Calculated properties

According to HSE06, the point defect Au_Pd in cubic PdCuAl₂ (Fm3̄m, #225) (1 of 8 replaced) has a density of states within about 0.4 eV of the Fermi level of 0.169 states/eV per atom. At the HSE06 level, monoclinic RuCo₂Ni₂Al₅ (Cm, #8) shows a calculated band gap of 0.00 eV. According to HSE06, NaMg2AlS4 (I-42m) has a calculated band gap of 4.48 eV. According to HSE06, the (100) face of tetragonal ThRh₂B₂C (I4/mmm, #139) (5.8 Å thin film) has a density of states within about 0.2 eV of the Fermi level of 0.341 states/eV per atom. According to PBEsol, orthorhombic AgSbS₂ (Pnma, #62) has a volume of 22.7 Å³/atom. As measured, AgSbS2 (C2/c) has a volume of 23.17 Å³/atom (diffraction). At the HSE06 level, the neutral point defect V_S (site 8 of 8) in trigonal ordered Cd₀.₈₇₅Hg₀.₁₂₅S (P3m1, #156) (calculated in a cell of 48 atoms) shows a calculated widest gap near the Fermi level of 1.654 eV and a calculated gap between filled and empty levels of 1.654 eV. According to HSE06, the point defect Rh_Mg in antifluorite Mg₂C (doped with 2.5% rhodium) (remark: doubtful: the cell's symmetry or starting geometry may have kept it from a lower structure) has a calculated widest gap near the Fermi level of 0.871 eV, a calculated gap between filled and empty levels of 0.871 eV, a net spin moment of the cell of 3 μB and a largest spin moment on one atom of 1.422 μB. At the LDA level, the point defect Sc_Y in orthorhombic SrYCuS₃ (Cmcm, #63) (1 of 6 replaced) (remark: doubtful: it includes the strain energy of another functional's geometry) shows a substitution energy of 0.47 eV. According to HSE06, the (010) face of orthorhombic SrAg₂In₅ (Immm, #71) (12.2 Å thin film) (remark: doubtful: it includes the strain energy of another functional's geometry) has a surface energy of 0.68 J/m2. At the PBE0 level, monoclinic Li₂MgSnSe₃S (Pc, #7) (remark: doubtful: it includes the strain energy of another functional's geometry) shows an energy of mixing from Li2MgSnS4 and Li2MgSnSe4 in the Pc structure of -1.585 meV/atom. According to PBEsol, the neutral point defect Caᵢ in tetragonal Ca₃YIn₁₂ (P4/mmm, #123) (calculated in a cell of 32 atoms) has a density of states within about 0.4 eV of the Fermi level of 0.455 states/eV per atom. At the PBEsol level, the (110) face of monoclinic NaNiO₂ (P2₁/c, #14) (11.7 Å thin film) shows a net moment of 0.25 μB/atom. According to r2SCAN+rVV10, the point defect Sn_Al in a sheet of AlCl₃ (1 of 8 replaced) has an ionization energy of 5.84 eV. According to MACE-MPA-0 (machine-learned potential), the neutral point defect V_Nb in cubic Mg₄AlNbO₈ (F4̄3m, #216) (56-atom supercell, referenced to the pure elements) has a defect formation energy of 15.64 eV. At the MACE-MPA-0 (machine-learned potential) level, the (010) surface of Ti3VC2N2 (Cm) (5.9 Å film) shows a surface energy of 2.85 J/m2. According to LDA, the point defect Au_Cu (next to 6 Ag, 2 Cu and 4 Sn) in monoclinic Ag₂CuSn (Pm, #6) (doped with 12.5% gold) (remark: doubtful) has a density of states within about 0.4 eV of the Fermi level of 0.288 states/eV per atom.